DFT results

Formula & Space group & Case & Functional & Remark & Result & measured \\
\hline
CaCdO2 & P3121 & - & WC & without LO-TO splitting & highest-frequency Γ mode without LO–TO splitting 516 cm^-1 & - \\
TiTaIr2 & Pm & on the lattice of ZrTaIr2 & SG4 & - & average DOS within approximately ±0.2 eV of the Fermi level 0.735 states/eV per atom; mean Fermi velocity ⟨vF⟩ 3.143 10⁵ m/s & - \\
cubic AgSeF6 & Fm-3m, No. 225 & - & PET-MAD-S 1.6 (machine-learned potential) & - & cell volume per atom 18.0 A^3/atom & - \\
tetragonal manganese gallium germanide (MnGaGe) & P4/nmm, No. 129 & biaxially strained by -1.2% in the (100) plane & HISS & doubtful & E_strained − E_unstrained 2.926 meV per atom; mean in-plane normal stress in the tension-positive convention -2.222 GPa & - \\
orthorhombic LaYMn2Fe2P4 & C222, No. 21 & - & DFT-PBEsol & - & cell volume per atom 14.4 A^3/atom & - \\
rhombohedral scandium indium aluminum nitride (ScIn3AlN5) & R3m, No. 160 & - & hybrid DFT (HSE06) & - & calculated direct gap Eg,dir 1.483 eV & - \\
cubic Ni2In intermetallic & Fd-3m, No. 227 & in the unit cell of Cu2In & hybrid DFT (HSE06) & - & average DOS within approximately ±0.2 eV of the Fermi level 0.713 states/eV per atom; spin polarisation in the vicinity of the Fermi level -41.43 %; maximum atom-resolved spin moment 0.717 Bohr magnetons & - \\
tetragonal hafnium thorium chloride (HfThCl8) & I-4m2, No. 119 & - & DFT (r2SCAN) & - & min. optical phonon freq. at Γ (imag. as negative) 33.26 cm^-1; ε∞ (isotropic average) 3.827; polarization-averaged long-wavelength refractive index 1.956; double refraction (ne − no) -0.126 & - \\
tetragonal barium lanthanum cobalt oxide (BaLaCoO4) & I4mm, No. 107 & - & DFT (r2SCAN) & - & cell volume per atom 14.2 A^3/atom & - \\
cubic Mo2Ru intermetallic & Fd-3m, No. 227 & - & hybrid DFT (HSE06) & - & cell volume per atom 15.2 A^3/atom & - \\
monoclinic gallium scandium indium nitride (GaScIn2N4) & Cm, No. 8 & biaxially strained by +2% in the (100) plane & DFT (r2SCAN) & - & calculated energy band gap 1.32 eV & - \\
FeAu3 & Pmmn & on the lattice of TaAu3 & DFT (LDA) & - & average DOS within approximately ±0.2 eV of the Fermi level 0.829 states/eV per atom; spin polarisation in the vicinity of the Fermi level -66.59 %; maximum atom-resolved spin moment 3.114 Bohr magnetons & unstrained FeAu3 (alloy, Fm-3m): ordered moment = 3 μB (for Fe, SQUID magnetometry) \\